| Crystal | Space group | Method | Result | experimental value |
|---|---|---|---|---|
| AuSrSi3 | No. 107 | revPBE | longitudinal sound speed 4.58 km/s; transverse sound velocity vt 2.50 km/s; characteristic Debye temperature Θ 305 K | Debye temperature = 410 K (polycrystal, calorimetric, low-temperature specific heat) |
| zinc-blende CuCl | No. 216 | HSEsol | shear modulus of a randomly oriented polycrystal 11.6 GPa; polycrystalline elastic modulus E 32.5 GPa; orientation-averaged Poisson's ratio 0.403; C11 64.6 GPa; C12 51.8 GPa; C13 51.8 GPa | shear modulus = 8.9 GPa, Young's modulus = 24.8 GPa, Poisson's ratio = 0.396 (zincblende, Hill average from single-crystal stiffnesses, ultrasonic pulse), C11 = 45.4 GPa (cubic, single crystal, 298 K), C12 = 36.3 GPa (sphalerite) |